Computed values

compound, space group, case, theory, calculated smallest direct gap [eV], measured
trigonal Ge2S5Sc2, "P-3m1, #164", -, PBEsol0, 1.997, -
Sb2Te3, -, sheet, HSEsol, 1.121, -
β-tridymite O2Si, "P63/mmc, #194", (0001)-plane biaxial strain: +2%, HSE06@PBE, 7.018, "unstrained O2Si (P42/mnm): optical gap = 8.75 eV (single crystal, 290 K, optical absorption threshold)"
Si2N2O, Cmc21, -1.2% uniaxial strain along [100], HSE06@PBE, 6.702, -
rhombohedral BaTiO3, R3m, -, r²SCANh, 3.861, "BaTiO3 (tetragonal, P4mm): smallest direct gap = 3.05 eV (single crystal, 298 K, from k^2 extrapolation, optical absorption edge)"
monoclinic BrCd2ClMg2P2, "C2, #5", uniaxial strain ε = +0.5% along [010], HSE06@PBE, 2.698, -
tetragonal Al2O6PbTi, "I-42m, #121", -, PBEsol, 1.391, -
rhombohedral PtS8Sn3, "R-3m, #166", "+1.6% (0001) biaxial strain, out-of-plane dimension fixed", HSE06@PBE, 1.835, -
tetragonal AlGa2Sb3, "I-4m2, #119", shear strain of +0.75% between the [110] and [001] directions, HSE06@PBE, 0.699, -
monoclinic Ba4InNbO8, "C2/m, #12", (100)-plane biaxial strain: +3%, HSE06@PBE, 4.807, -
Cl2Pb, -, two-dimensional crystal, HSE03, 4.477, -
cubic F6KNaZn2, "Fm-3m, #225", uniaxial strain ε = +1.5% along [001], PW91, 3.811, -
matlockite-type BaClF, "P4/nmm, #129", uniaxial strain ε = +1% along [110], HSE06@PBE, 6.882, -
orthorhombic AlIn2N3, "Cmcm, #63", -, GLLB-SC, 1.553, -
orthorhombic AlIn2N5Y2, "Imm2, #44", at 6 GPa, LDA, 1.590, -
tetragonal Al2AsSb, "P-4m2, #115", -, HSE06, 1.390, -